According to SevenNet-0 (machine-learned potential), Ba2NaRuO6 (space group Fm-3m, cubic) has a longitudinal wave velocity of the polycrystalline aggregate of 4.686 km/s, a transverse sound velocity v_t of the polycrystalline aggregate of 2.501 km/s and an elastic Debye temperature θ_D of 340.3 K.

At the PBEsol level, Mg14CuFeO16 (space group P4/mmm, tetragonal) shows a total magnetic moment per atom of 0.14 μ_B/atom.

At the PBEsol level, NbSe2 (space group I41/a, tetragonal) shows a formation energy of -0.66 eV/atom.

At the MACE-MPA-0 (machine-learned potential) level, PbAl2ZrO6 (space group P4/mmm, tetragonal) shows a volume of 10.6 Å^3/atom.

According to r2SCAN, MgSiAs2 (space group P3m1, trigonal) has a lattice parameter a of 4.033 Å, a cell parameter along the c axis of 6.809 Å, a D_calc of 3.501 g/cm³ and a ⟨d_NN⟩ of 2.375 Å.

According to GW (G0W0 from PBE), InGaN2 (space group P-4m2, tetragonal) (under biaxial strain of -2% in the (001) plane) has a computed energy band gap of 0.72 eV. In experiments on In0.5Ga0.5N (alloy, wurtzite, P63mc), the band gap is 1.75 eV (film, 295 K, optical absorption).

According to PBEsol+D3(BJ), MgZn6O7 (space group R3m, rhombohedral) has a CBM effective mass of 0.17 m_0.

According to revPBE, PbCdSe2 (space group R-3m, rhombohedral) has a directional harmonic mean hole mass ⟨1/m_h*⟩⁻¹ of 0.492 m_0, a G_H of 21.40 GPa, a Young's modulus E in the Hill approximation of 55.98 GPa, a C11 of 76.62 GPa and a C12 of 35.90 GPa.